First-principles data

compound	space group	case	expt.	method	remark	result
Li$_4$HCl$_3$	No. 221	-	-	DFT (PBE)	-	mean electron effective mass 0.54 electron masses
ordered In$_{0.75}$Al$_{0.25}$N	No. 166	-	-	LAK	-	calculated band gap 1.42 eV
rutile tin(IV) oxide	No. 136	+3% isotropic strain within the (001) plane	unstrained SnO2 (rutile, P42/mnm): band gap = 3.7 eV	GW (G₀W₀@PBE)	-	calculated band gap 2.08 eV
AlIn$_2$P$_2$As	No. 119	-	-	PET-OMAD-S (machine-learned potential)	-	bulk modulus 66 GPa
Mo$_3$Cu	No. 221	-	-	vdW-DF2	-	volume 15.8 Å³ per atom
HfNiGe	No. 216	-2.4% isotropic strain within the (001) plane	-	HSE03	-	calculated smallest direct gap 1.345 eV
VNbCO	P3m1	-	-	DFT (PBEsol)	-	elastic constant C13 142.6 GPa; elastic constant C33 550.1 GPa; elastic constant C44 86.94 GPa; Drude plasma energy (mean over directions) 3.509 eV; Drude plasma energy (in the basal plane) 3.840 eV; Drude plasma energy (along c) 2.729 eV
RbKTe	No. 216	-	-	DFT (PBEsol)	-	bulk modulus 13 GPa
InAl$_2$N$_2$As	No. 119	-	-	DFT (PBEsol)	-	bulk modulus 121 GPa
Pt (platinum)	No. 225	external pressure of 1.5 GPa	Pt (Fm-3m) at ambient pressure: resistivity = 10.6 μΩ cm (bulk)	DFT (r2SCAN)	-	resistivity at 300 K 10.1 μΩ cm
β-Sn	I41/amd	+4.5% biaxial strain in the (001) plane	-	DFT (PBE)	-	density of states within about 0.2 eV of the Fermi level 0.562 states/eV per atom; mean Fermi velocity 11.95 10⁵ m/s; energy relative to the unstrained cell 29.46 meV/atom; mean in-plane stress, positive in tension 3.323 GPa; Drude plasma energy (mean over directions) 8.883 eV; Drude plasma energy (in the basal plane) 9.185 eV
rock-salt zirconium(III) nitride	No. 225	uniaxial strain ε = +0.5% along [110]	unstrained ZrN (Fm-3m): volume = 11.99 Å³/atom (diffraction)	DFT (PBEsol)	-	volume 11.8 Å³ per atom
CaMg$_2$Sb$_2$	No. 164	+1% (0001) biaxial strain, out-of-plane dimension fixed	-	hybrid DFT (HSE06)	-	calculated band gap 1.25 eV
marcasite ruthenium diphosphide	-	-	-	GW (G₀W₀@PBE)	-	calculated smallest direct gap 1.487 eV
fcc copper	-	+0.8% isotropic strain within the (001) plane	unstrained Cu (Fm-3m): electron–phonon coupling constant = 0.08 (femtosecond pump-probe reflectivity); unstrained Cu (fcc, Fm-3m): resistivity = 1.69 μΩ cm (298 K), resistivity = 1.7 μΩ cm (bulk)	DFT (r2SCAN)	-	resistivity from phonons at 300 K (in the basal plane) 1.716 μΩ cm; resistivity from phonons at 300 K (along c) 1.728 μΩ cm; electron-phonon coupling constant λ 0.126; electrons' mean free path at 300 K 39.61 nm
wurtzite aluminum monophosphide	No. 186	-	-	DFT (PBE)	-	volume 20.9 Å³ per atom
WTiN	No. 160	-	-	DFT (PBEsol)	-	density of states within about 0.2 eV of the Fermi level 0.552 states/eV per atom; mean Fermi velocity 4.062 10⁵ m/s; shear modulus (Hill average) 88.72 GPa; Young's modulus (Hill average) 240.2 GPa; elastic constant C11 444.8 GPa; elastic constant C12 148.0 GPa
B19 WIr	No. 51	-	-	DFT (PBEsol)	-	electron-phonon coupling constant λ 0.434; electrons' mean free path at 300 K 8.445 nm
BN (boron nitride)	No. 216	uniaxial strain ε = +1.5% along [110]	-	DFT (PBE)	-	energy relative to the unstrained cell 3.359 meV/atom; uniaxial stress, positive in tension 12.61 GPa
HfNb$_2$N$_3$	No. 139	-	-	DFT (PBEsol)	-	density 10.35 g/cm³; mean distance to the nearest neighbour 2.173 Å; lattice constant a 3.123 Å; lattice constant c 13.37 Å; mean distance from the Nb site to its 6 nearest neighbours 2.229 Å
zinc-blende ZnSe	F-43m	-1% biaxial strain in the (111) plane	-	Stillinger-Weber (force field)	-	lowest optical phonon at the zone centre (negative if imaginary) 340.8 cm⁻¹
CsCl-type MgAg	-	-	bulk modulus = 68.6 GPa (beta', single crystal, 77 K, from single-crystal elastic constants)	DFT-LDA	-	bulk modulus 82 GPa
Ca$_3$PCl$_3$ perovskite	-	+3% (001) biaxial strain, out-of-plane dimension fixed	-	DFT-LDA	-	energy relative to the unstrained cell 16.29 meV/atom; mean in-plane stress, positive in tension 3.236 GPa
rock-salt tantalum(IV) carbide	-	external pressure of 15 GPa	-	DFT (PBEsol)	without LO-TO splitting	highest zone-center phonon frequency 606 cm⁻¹
HfNbC$_2$	No. 166	-	-	DFT (r2SCAN)	-	density of states within about 0.2 eV of the Fermi level 0.306 states/eV per atom; mean Fermi velocity 6.671 10⁵ m/s; Drude plasma energy (mean over directions) 5.838 eV; Drude plasma energy (in the basal plane) 5.774 eV; Drude plasma energy (along c) 5.962 eV; resistivity times mean free path, ρλ (mean over directions) 10.65 10⁻¹⁶ Ω m²
HfN (hafnium(III) nitride)	No. 194	-	HfN (Fm-3m): resistivity = 33 μΩ cm (295 K, handbook value)	DFT (r2SCAN)	-	resistivity at 300 K 17.1 μΩ cm
AlCo$_2$Ag	No. 123	-	-	MACE-MPA-0 (machine-learned potential)	without LO-TO splitting	highest zone-center phonon frequency 275 cm⁻¹
TlBiSe$_2$ (thallium bismuth diselenide)	No. 166	-	-	DFT (PBEsol)	-	elastic constant C44 32.55 GPa; Poisson's ratio (Hill average) 0.273; longitudinal speed of sound in a polycrystal 2.979 km/s; transverse speed of sound in a polycrystal 1.665 km/s; elastic Debye temperature 180.2 K
HfTaC$_2$	No. 123	-	-	DFT (r2SCAN)	-	lowest optical phonon at the zone centre (negative if imaginary) 160.3 cm⁻¹
galena (lead monosulfide)	No. 225	-1.5% isotropic strain within the (111) plane	unstrained PbS (Fm-3m): volume = 25.91 Å³/atom (150 K, diffraction)	DFT (r2SCAN)	-	volume 26.3 Å³ per atom
alpha-aluminium trifluoride	No. 167	external pressure of 5 GPa	AlF3 (R-3c) at ambient pressure: band gap = 11.0 eV (approximate value)	DFT (PBEsol)	-	calculated band gap 8.19 eV
RhO$_2$ (rhodium(IV) oxide)	No. 136	-4.5% isotropic strain within the (110) plane	-	DFT (r2SCAN)	-	volume 9.7 Å³ per atom